Within DFT (PBEsol), NbAl₂BaO₆ [R32] is found to have a formation energy of -2.61 eV per atom.
ScGe2SbTe5 [P3m1] was studied in rev-vdW-DF2, where its volume equals 29.2 Å³ per atom.
ScLa₃Ge₃ [P6̄m2] (at 3 GPa) was studied in LAK (remark: doubtful), where its density of states within about 0.2 eV of the Fermi level equals 0.227 states/eV per atom.
MgHgZn2Te4 [P-4m2] (-0.75% uniaxial strain along [100]) was studied in PET-OMat-S (machine-learned potential), where its lowest optical phonon at the zone centre (negative if imaginary) equals 28.89 cm⁻¹.
SnZn₃Pt₃Sb [Pmm2] was studied in DFT (PBE), where its volume equals 17.4 Å³ per atom.
Within r2SCAN meta-GGA, copper gallium telluride [I4₁/amd] is found to have a volume of 22.6 Å³ per atom.
gallium(III) phosphide [R3̄m] (+1.5% biaxial strain parallel to (0001)) was studied in DFT (PBEsol), where its volume equals 20.7 Å³ per atom. Experiment gives unstrained GaP (F-43m) a volume of 20.24 Å³/atom (diffraction).
Within PBE+D3(BJ), TaReS2Se2 [P3m1] is found to have a formation energy of -0.64 eV per atom.
Within DFT (PBE), ordered Si₀.₅Sn₀.₅ [P6₃mc] is found to have a bulk modulus of 56 GPa.
Within GLLB-SC, sodium indate [R3̄m] is found to have an electron effective mass of 0.37 electron masses.
Within DFT (PBEsol), rhombohedral germanium monotelluride is found to have a lattice constant a of 4.162 Å, a lattice constant c of 10.45 Å, a density of 6.362 g/cm³ and a mean distance to the nearest neighbour of 2.836 Å. Measurements on it find a = 4.19, c = 10.6 Å (rhombohedrally distorted NaCl type) and a density of 6.2 g/cm³.
cubic strontium fluoride [Fm3̄m] (+2% biaxial strain parallel to (110)) was studied in PBE+D3(BJ)+SOC, where its volume equals 16.6 Å³ per atom. In experiments on unstrained SrF2 (Fm-3m), the volume is 15.54 Å³/atom (diffraction).